| Compound | Symmetry | System | Method | Remark | Result | experimental value |
|---|---|---|---|---|---|---|
| AlBNP | P3m1, No. 156 | (11-20) slab, 11.1 Å thick layer | DFT-PBE | - | ionization potential 5.0 eV | - |
| beta-H2CdO2 | - | 2D slab, layer count 3 | PBEsol+D3(BJ) | - | directional harmonic mean hole mass ⟨1/mh*⟩⁻¹ 1.013 mₑ | - |
| Ti2GeO6 | C2, No. 5 | - | PBE0 | - | computed band gap 6.2 eV | - |
| RuNiAl2 | Fm-3m, No. 225 | neutral Al_Ru defect, supercell of 32 atoms | LDA (VWN) | - | DOS near EF (about ±0.4 eV) 0.406 states/eV per atom | - |
| nickel gallium sulfide | P-3m1, No. 164 | 2D slab, 1L | rev-vdW-DF2 | - | mean NN distance 2.282 angstrom; z_max − z_min of the atomic positions 8.898 angstrom; a 3.616 angstrom | - |
| InAlO3 | Cm, No. 8 | Sn_In defect (4-fold site), 25% Sn-doped | DFT-PBEsol | doubtful | net spin magnetisation per cell 0.344 μB; highest spin moment of any atom 0.069 μB | - |
| Si3CGe2 | I-4m2 | (100) surface, 7.2 Å film | DFT-PBEsol | - | mean NN distance 2.132 angstrom; slab thickness d between the centres of the outermost atoms 6.296 angstrom; minimum interatomic distance 1.844 angstrom | - |
| lanthanum oxyiodide | P4/nmm, No. 129 | 2D slab, layer count 2 | PBE+D3(BJ) | - | computed band gap 3.3 eV | bulk LaOI (P4/nmm): band gap 4.82 eV (powder, diffuse reflectance) |
| InGaPSb | P3m1, No. 156 | neutral V_P defect, supercell of 36 atoms | DFT-PBE | - | average outward displacement of the defect's nearest neighbors -0.519 angstrom; displacement d_max of the most displaced host atom 2.425 angstrom | - |
| ScAl3N4 | Pm-3m, No. 221 | - | DFT-PBEsol | - | a 4.188 angstrom | - |
| Hf3Zr3C2N4 | Amm2 | - | DFT-PBE | - | average distance from Hf to its 6 nearest neighbors 2.297 angstrom | - |
| MoPt | - | (001)-cut slab, thickness ≈ 10 Å, indexed as {10-10} in the underlying hexagonal cell, Ir substituted for the outermost Pt | DFT (LDA) | - | workfunction 5.4 eV | - |
| In2PSb | P3m1 | - | PET-OMAD-S (machine-learned potential) | - | formation energy from the elements -0.1 eV atom⁻¹ | - |
| HfSnSi2O8 | I-4m2 | - | DFT-PBE | - | average volume per atom 11 Å^3/atom | - |
| In4Se3S | Cm, No. 8 | - | PBE+D3(BJ) | - | computed band gap 0.4 eV | - |
| ZrGeSi | Fdd2, No. 43 | (010) slab, 11.4 Å thick layer | DFT (LDA) | - | DOS near EF (about ±0.2 eV) 0.535 states/eV per atom | - |
| RuNiGe2 | P21, No. 4 | (100) slab, 4.8 Å thick layer | DFT-PBE | - | workfunction 4.5 eV | - |
| Ga4Al2SbAs5 | P3m1 | Be substituting for Al (site 2 of 2), 25% Be | DFT-PBEsol | - | computed energy gap between occupied and unoccupied states 0.000 eV | - |
| Nb2CAs MAX phase | - | neutral V_As defect, supercell of 32 atoms | DFT-r2SCAN | - | DOS near EF (about ±0.4 eV) 0.379 states/eV per atom | - |
| face-centered cubic lithium | - | - | DFT-PBEsol | - | DOS near EF (about ±0.2 eV) 0.498 states/eV per atom; ⟨vF⟩ 7.945 10⁵ m/s | - |
| CsMn2P2 | I4/mmm | (101) surface, 11.1 Å film | DFT (LDA) | - | DOS near EF (about ±0.2 eV) 0.692 states/eV per atom; spin polarization P close to the Fermi level -43.94 %; highest spin moment of any atom 2.816 μB | - |
| C | Fd-3m | (111) surface, 4.1 Å film, hydrogen-capped | rSCAN | - | ionization potential 4.2 eV | - |
| Zn5S3Se2 | R3m, No. 160 | (11-20) slab, 3.9 Å thick layer | RPBE | doubtful: it includes the strain energy of another functional's geometry | E_surf 0.2 J/m^2 | - |
| Nb2WCo9 | R3m | - | RPBE | - | DOS near EF (about ±0.4 eV) 0.936 states/eV per atom | - |
| OsRuFe6C8 | R3 | - | DFT (LDA) | - | mixing energy relative to RuFe3C4 and OsFe3C4 in the R3 structure 0.263 meV per atom | - |
| gallium antimonide | - | neutral V_Ga defect, antimony-rich, 32 atoms/cell | MACE-MPA-0 (machine-learned potential) | - | formation energy 1.1 eV | - |
| TiWAl6 | C2/m, No. 12 | neutral N_i defect, 24-atom cell, μi = μi(pure element) | PET-OMat-S (machine-learned potential) | - | formation energy -0.1 eV | - |
| CdHgZn2S4 | P3m1, No. 156 | (11-20) slab, 10.0 Å thick layer | vdW-DF-cx | - | electron affinity 4.0 eV | - |
| CdMgSSe | R3m, No. 160 | neutral V_S defect, supercell of 28 atoms | mBJ | - | computed largest energy gap near the Fermi level 2.357 eV; computed energy gap between occupied and unoccupied states 2.357 eV | - |
| fluorite-type lutetium dihydride | Fm-3m, No. 225 | - | DFT-PBE | - | a 5.018 angstrom; ρ_calc 9.302 g/cm^3; mean NN distance 2.173 angstrom; minimum interatomic distance 2.173 angstrom | a = 5.033 Å (fluorite type), density 9.22 g/cm³ (fluorite) |
| Sn4S5Te2Se | - | 2D slab | DFT-PBE | doubtful | workfunction 5.1 eV | - |
| zinc oxide | - | (10-10) slab, 11.2 Å thick layer | RPBE+D3 | doubtful: it includes the strain energy of another functional's geometry | E_surf 1.2 J/m^2 | - |